Simulation summary

When a (0001) thin film of O3Y2 (ca. 10 Å thick, outermost yttrium exchanged for gallium) is calculated with PBEsol, the calculated minimum direct band gap is 3.903 eV.
We ran LDA on a nanosheet of monoclinic GaIn3Se4 (P21/m) (1L nanosheet) and found that its calculated minimum direct band gap is 1.539 eV.
We ran PBEsol on tetragonal BiLaOSe2 (P4/nmm) and found that its calculated minimum direct band gap is 0.641 eV.
When SnGe4Te5 (Cm) is calculated with HSEsol (remark: doubtful: the step to a band edge, which was taken from another method's bands, may not hold here), the calculated minimum direct band gap is 0.483 eV.
When orthorhombic MgO4Sn3 (Pmm2) is calculated with LDA, the calculated minimum direct band gap is 1.759 eV.
We ran PBEsol on a (11-20) slab of trigonal NaSbTe2 (P3m1) (7.8 Å thick film) (remark: doubtful: the cells may differ in a second way, such as a distortion that only some of them made, so their differences needn't come from the stated change) and found that its calculated minimum direct band gap is 0.934 eV. When bulk NaSbTe2 (alloy, Fm-3m) is measured, the band gap is 0.47 eV.
We ran PBE+D3 on a sheet of BiSb3Te6 (Cm) (2 layers) and found that its calculated minimum direct band gap is 0.507 eV. In the lab, bulk BiSb3Te6 (alloy, R-3m) shows a band gap of 0.17 eV (FTIR absorption edge).
When a (010) slab of orthorhombic As3Ga2In (Imm2) (18.7 Å thick film) is calculated with PBE+D3, the calculated minimum direct band gap is 0.631 eV.
We ran HSE06 on a (10-10) film of Sc2AlN3 (about 8 Å thick ({211} on the underlying cubic axes), with Y for the outermost Sc) and found that its calculated minimum direct band gap is 1.174 eV.
When monoclinic Al4As2PSb (Cm) is calculated with HSE06, the calculated minimum direct band gap is 1.702 eV.
When a (11-20) slab of trigonal AgSbSeTe (P3m1) (8.5 Å thick film) is calculated with HSE06@PBE, the calculated minimum direct band gap is 1.531 eV.
When a sheet of 2H-PbI2 (P-3m1) (3 layers) is calculated with r2SCAN+D3(BJ), the calculated minimum direct band gap is 2.784 eV. Experimentally, bulk PbI2 (P-3m1) has a band gap of 2.55 eV (a direct gap, at about 4 K, from the exciton series).
We ran HSE06@PBE on a (001) slab of beta-NOTa (P21/c) (5.1 Å thick film) and found that its calculated minimum direct band gap is 3.259 eV. As measured, bulk NOTa (P21/c) has a smallest direct gap of 2.67 eV (powder, optical).
We ran HSE06@PBE on a nanosheet of monoclinic Bi2Sb2SeTe5 (Pm) (1L nanosheet) and found that its calculated minimum direct band gap is 1.475 eV.
We ran PBE on a (010) slab of C2Ca-II (C2/c) (8.2 Å thick film) and found that its calculated minimum direct band gap is 2.118 eV.
When the (10-10) surface of wurtzite AlN (P63mc) (10.8 Å film) is calculated with HSE06@PBE, the calculated minimum direct band gap is 4.040 eV. When bulk AlN (wurtzite, P63mc) is measured, the band gap is 6.2 eV (298 K).
We ran r2SCAN+D3(BJ) on monoclinic BiSb5Te9 (Cm) and found that its calculated minimum direct band gap is 0.359 eV.
We ran HSE06@PBE on a nanosheet of trigonal MoSSe (P-3m1) (1L nanosheet) and found that its calculated minimum direct band gap is 2.311 eV.
When the (11-20) surface of PbSn2Se3 (P-3m1) (4.2 Å film) is calculated with PBEsol, the calculated minimum direct band gap is 1.375 eV.
When a (11-20) slab of trigonal GeSi5 (P3m1) (film thickness: 3.9 Å, termination: H) is calculated with r2SCAN+rVV10, the calculated minimum direct band gap is 2.366 eV.
We ran PBE0@PBE on the (11-20) surface of rhombohedral LaAlO3 (R-3c) (10.7 Å film) and found that its calculated minimum direct band gap is 6.236 eV. As measured, bulk LaAlO3 (R-3c) has a band gap of 5.6 eV (single crystal, optical measurement).
When a (11-20) slab of rhombohedral Si3Sn (R3m) (film thickness: 6.1 Å, termination: H) is calculated with LDA, the calculated minimum direct band gap is 1.368 eV.
We ran PBEsol on tetragonal BaO2Sr (P4/mmm) and found that its calculated minimum direct band gap is 2.051 eV.
When a (001) slab of rock-salt PbS (11.7 Å thick film) is calculated with HSE06, the calculated minimum direct band gap is 1.647 eV. In experiments on bulk PbS (rocksalt, Fm-3m), the smallest direct gap is 0.41 eV (300 K, direct).
When a (010) slab of monoclinic Mg4Se3Te (Cm) (8.6 Å thick film) is calculated with HSE06+D3(BJ), the calculated minimum direct band gap is 3.551 eV.
We ran HSEsol on a (10-10) slab of trigonal GaN3Sc2 (P-3m1) (10.9 Å thick film) and found that its calculated minimum direct band gap is 2.181 eV.
When a (001) slab of monoclinic AlO4Ta (C2/m) (12.3 Å thick film) is calculated with PBE0@PBE, the calculated minimum direct band gap is 6.660 eV.
We ran r2SCAN on HfS2 (P63/mmc) and found that its calculated minimum direct band gap is 1.222 eV.
We ran HSEsol on a (010) slab of monoclinic AsGaIn2P2 (Cc) (6.2 Å thick film) and found that its calculated minimum direct band gap is 1.475 eV.
When α-quartz SiO2 (P3221) is calculated with PBE, the calculated minimum direct band gap is 5.897 eV. In experiments on SiO2 (P42/mnm), the optical gap is 8.75 eV (single crystal, 290 K, optical absorption threshold).
We ran HSE06@PBE on trigonal MgTe2Zn (P3m1) and found that its calculated minimum direct band gap is 2.077 eV.
We ran HSE06@PBE on a sheet of β-GaS (P63/mmc) (2 layers) and found that its calculated minimum direct band gap is 3.045 eV. As measured, bulk GaS (P63/mmc) has a smallest direct gap of 2.83 eV (single crystal, 298 K, peak position, possibly excitonic, reflection peak).